HSE06 gives In3Al2P5 [I-4m2, no. 119] a calculated band gap of 2.07 eV. In the lab, In3Al2P5 (alloy, P63mc) shows a band gap of 2.23 eV (nanostructure, 300 K, photoluminescence).
GW (G0W0 from PBE) gives cubic PbTiO3 [Pm-3m, no. 221] a calculated band gap of 3.04 eV.
r²SCAN predicts that alpha-WO3 [P4/nmm, no. 129] has a volume of 14.0 Å³ per atom. Experiment gives it a volume of 13.83 Å³/atom (diffraction).
vdW-DF gives La2Pd2ZnSn [Pc] (remark: doubtful: it includes the strain energy of another functional's geometry) an energy of formation of -0.67 eV per atom.